Simulation summary

D019 Ti3Sn (space group P63/mmc) was studied in GGA-PBE, where its mean atomic volume equals 18.3 Å^3/atom.
Within PET-OMat-S (machine-learned potential), monoclinic Ti₂PtNiSi₄ (space group Pm, no. 6) ((010) plane strained biaxially by +1%) is found to have a mean atomic volume of 14.6 Å^3/atom.
Within PET-OMat-S (machine-learned potential), tetragonal ordered Sn₀.₅Ge₀.₂₅Si₀.₂₅ (space group P4̄m2, no. 115) is found to have a mean atomic volume of 29.0 Å^3/atom.
As measured, Sb2Se3 (Pnma) has a volume of 27.09 Å³/atom (diffraction). Within PBE+D3(BJ), rhombohedral antimony selenide is found to have a mean atomic volume of 26.3 Å^3/atom.